Simulation summary

* Ni (space group Fm-3m): DFT-PBEsol electronic density of states near the Fermi level (within about 0.2 eV) 1.665 states/eV per atom, average band velocity magnitude at EF 2.885 10⁵ m/s, spin polarization P close to the Fermi level -79.33 %, largest atomic spin magnetic moment 0.601 μB; vs experimental value: ordered moment 0.6 μB (fcc, for Ni, 0 K, neutron diffraction)
* SiSn (space group P6̄m2): DFT-PBEsol average volume per atom 26.8 A^3/atom
* MnP-type FeAs, -0.8% biaxial strain parallel to (001): DFT-PBEsol average volume per atom 12.8 A^3/atom; vs experimental value: unstrained FeAs (Pnma): volume 13.81 Å³/atom (diffraction)
* TiS₂ (space group P3̄m1), +2.4% biaxial strain parallel to (0001): r2SCAN+rVV10 calculated band gap 0.24 eV; vs experimental value: unstrained TiS2 (P-3m1): band gap 0.2 eV (approximate, degenerate semiconductor)
* NbWAl₆ (space group P4/mmm), under 12 GPa pressure: DFT-PBEsol calculated band gap 0.00 eV
* InGaO₃ (space group R32), +1% biaxial strain parallel to (0001): PET-OMat-S (machine-learned potential) E(ε) − E(0) 2.282 meV/atom, avg. in-plane stress (+ = tension) 3.099 GPa
* TiWN2 (space group P-6m2), P-6m2 order with 8% unlike pairs: DFT (r2SCAN) a 2.878 Å, unit-cell parameter c 16.72 Å, ρ_calc 10.79 g cm⁻³, average nearest-neighbor distance ⟨dNN⟩ 2.145 Å
* hexagonal LiZnSb (space group P63mc): DFT-PBEsol average volume per atom 19.8 A^3/atom
* Sn2ZrTiO6 (space group Pmm2), +3% uniaxial strain along [010]: rev-vdW-DF2 calculated band gap 1.52 eV
* InGaTe₂ (space group P6̄m2): HSE03 calculated band gap 0.56 eV
* Ba2N (space group R-3m): DFT (r2SCAN) (remark: doubtful: it includes the strain energy of another functional's geometry) formation energy per atom -0.62 eV/atom
* MnCo₃ (space group P6̄m2): DFT-PBE unscreened plasma frequency along c 4.604 eV, (ρλ)_avg over directions 5.660 10⁻¹⁶ Ω m², ab-plane ρ × λ 4.877 10⁻¹⁶ Ω m², product of resistivity and electron mean free path along the c direction 8.339 10⁻¹⁶ Ω m²
* In₃Al₂BP₆ (space group Cm): rSCAN calculated band gap 0.76 eV
* Sn₂CGe (space group P4̄m2): DFT-PBEsol elastic stiffness constant C13 57.96 GPa, elastic stiffness constant C33 120.1 GPa, elastic stiffness constant C44 50.20 GPa
* KMgNiO6I (space group P312), +2.4% biaxial strain in the (0001) plane: CHGNet 0.3.0+D3(BJ) (machine-learned potential) E(ε) − E(0) 9.704 meV/atom, avg. in-plane stress (+ = tension) 4.127 GPa
* Ge₂SnSiO₈ (space group Pm): DFT-PBEsol hole effective mass mh* harmonically averaged over directions 1.342 m_0
* HgZnS₂ (space group P6₃mc): PBEsol+D3(BJ)+U hole effective mass mh* harmonically averaged over directions 0.177 m_0
* Fe₃Pb₂ (space group R3̄m): PET-OMat-S (machine-learned potential) compression modulus 74 GPa
* NbVCSi (space group P4/mmm): DFT-PBE formation energy per atom 0.02 eV/atom
* rhombohedral AgBiSe₂ (space group R3̄m), +1.6% biaxial strain parallel to (101̄0): DFT-PBE average volume per atom 25.6 A^3/atom; vs experimental value: unstrained AgBiSe2 (R-3m): volume 24.77 Å³/atom (diffraction)
* MgZnSe₂ (space group Imma): DFT (LDA) relative energy vs. R3̄m ordering -4.982 meV/atom
* Ba2SrTi3O9 (space group Cmmm), +2.4% uniaxial strain along [100]: DFT (r2SCAN) average volume per atom 12.7 A^3/atom
* PbSi₃Ge₄ (space group P3m1), -3% biaxial strain parallel to (0001): revPBE electronic density of states near the Fermi level (within about 0.4 eV) 0.195 states/eV per atom
* LiNiP (space group Pnma): PET-OMat-S (machine-learned potential) formation energy per atom -0.69 eV/atom